DFT-LDA gives SnTiS2Se2 (P2/m) (remark: without LO-TO splitting) a highest phonon wavenumber at q = 0 (without LO–TO splitting) of 338 cm^-1. r²SCAN predicts that rhombohedral GeTe (under biaxial strain of +1.6% in the (11-20) plane) (remark: without LO-TO splitting) has a highest phonon wavenumber at q = 0 (without LO–TO splitting) of 160 cm^-1. Measurements on unstrained GeTe (R3m) find a highest zone-centre phonon of 123 cm⁻¹ (Raman). vdW-DF-C09 gives SiSn (Pmma) (remark: without LO-TO splitting) a highest phonon wavenumber at q = 0 (without LO–TO splitting) of 410 cm^-1. AM05 gives B1 YBi (remark: without LO-TO splitting) a highest phonon wavenumber at q = 0 (without LO–TO splitting) of 146 cm^-1. Stillinger-Weber (force field) predicts that HgZnS2 (P63mc) (remark: without LO-TO splitting) has a highest phonon wavenumber at q = 0 (without LO–TO splitting) of 450 cm^-1. r²SCAN gives Nb2CGe MAX phase (P63/mmc) (remark: without LO-TO splitting) a highest phonon wavenumber at q = 0 (without LO–TO splitting) of 600 cm^-1. DFT-LDA gives wurtzite InSb (uniaxial strain ∥ [1-100]: -1.5%) (remark: doubtful: differences from other cells or methods may come from unequal k-meshes, smearings or other settings; without LO-TO splitting) a highest phonon wavenumber at q = 0 (without LO–TO splitting) of 189 cm^-1. In experiments on unstrained InSb (zinc blende, F-43m), the highest zone-centre phonon is 180 cm⁻¹ (Raman spectroscopy). PET-OMat-S (machine-learned potential) predicts that Ru4Pt intermetallic (P-3m1) (remark: without LO-TO splitting) has a highest phonon wavenumber at q = 0 (without LO–TO splitting) of 261 cm^-1. PET-OMat-S (machine-learned potential) predicts that Li2SrGa2 (I4/mmm) (+3% biaxial strain in the (001) plane) (remark: without LO-TO splitting) has a highest phonon wavenumber at q = 0 (without LO–TO splitting) of 310 cm^-1. MACE-MPA-0 (machine-learned potential) gives ScNO4 (I41/amd) (remark: without LO-TO splitting) a highest phonon wavenumber at q = 0 (without LO–TO splitting) of 836 cm^-1. GGA-PBE predicts that Sn2GeSi (P3m1) ((0001) biaxial strain, ε∥ = +1.5%, ε⊥ = 0) (remark: without LO-TO splitting) has a highest phonon wavenumber at q = 0 (without LO–TO splitting) of 311 cm^-1. MACE-MPA-0 (machine-learned potential) predicts that Zn6Te5S (P31m) (remark: without LO-TO splitting) has a highest phonon wavenumber at q = 0 (without LO–TO splitting) of 262 cm^-1. PET-OMat-S (machine-learned potential) predicts that the barium titanium tin oxide Ba2TiSnO6 (Fm-3m) (remark: without LO-TO splitting) has a highest phonon wavenumber at q = 0 (without LO–TO splitting) of 709 cm^-1. PET-OMAD-S (machine-learned potential) gives a sheet of SnPtSe4 (remark: without LO-TO splitting) a highest phonon wavenumber at q = 0 (without LO–TO splitting) of 232 cm^-1. r²SCAN gives MnP-type NiSi (Pnma) (uniaxial strain ∥ [001]: +1.2%) (remark: without LO-TO splitting) a highest phonon wavenumber at q = 0 (without LO–TO splitting) of 415 cm^-1. Experiment gives NiSi (Pnma) a highest zone-centre phonon of 398 cm⁻¹ (film, Raman scattering at room temperature). GGA-PBEsol gives rock-salt CaTe (Fm-3m) (-2% uniaxial strain along [001]) (remark: without LO-TO splitting) a highest phonon wavenumber at q = 0 (without LO–TO splitting) of 187 cm^-1. CHGNet 0.3.0 (machine-learned potential) predicts that the niobium arsenide NbAs (I41md) (under biaxial strain of -2.4% in the (001) plane) (remark: without LO-TO splitting) has a highest phonon wavenumber at q = 0 (without LO–TO splitting) of 185 cm^-1. In the lab, NbAs (I41md) shows a highest zone-centre phonon of 268 cm⁻¹ (at room temperature, by Raman spectroscopy, on a single crystal). GGA-PBEsol gives PtMg2 intermetallic (Fm-3m) (lattice parameters set to PtIn2 values) (remark: without LO-TO splitting) a highest phonon wavenumber at q = 0 (without LO–TO splitting) of 239 cm^-1. GGA-PBE gives SnSiGe2O8 (P2/m) (+2.25% shear strain between [001] and [010]) (remark: without LO-TO splitting) a highest phonon wavenumber at q = 0 (without LO–TO splitting) of 814 cm^-1. MEAM (force field) predicts that rock-salt NbC (Fm-3m) (+2.25% biaxial strain in the (001) plane, other dimensions held) (remark: without LO-TO splitting) has a highest phonon wavenumber at q = 0 (without LO–TO splitting) of 543 cm^-1. Experiment gives unstrained NbC (Fm-3m) a zone-centre TO phonon of 17 THz (zone-centre optical mode, TO and LO not distinguished). MACE-MPA-0 (machine-learned potential) gives the scandium tantalum oxide ScTaO4 (Cmmm) (remark: without LO-TO splitting) a highest phonon wavenumber at q = 0 (without LO–TO splitting) of 774 cm^-1. GGA-PBEsol gives the magnesium osmium hydride Mg2OsH6 (Fm-3m) ((111) biaxial strain, ε∥ = +3%, ε⊥ = 0) (remark: without LO-TO splitting) a highest phonon wavenumber at q = 0 (without LO–TO splitting) of 2062 cm^-1. MACE-MPA-0 (machine-learned potential) gives the hafnium molybdenum nitride HfMo2N3 (P-3m1) (remark: without LO-TO splitting) a highest phonon wavenumber at q = 0 (without LO–TO splitting) of 548 cm^-1. GFN1-xTB (tight binding) predicts that AsGaAlP3 (P3m1) (remark: without LO-TO splitting) has a highest phonon wavenumber at q = 0 (without LO–TO splitting) of 407 cm^-1.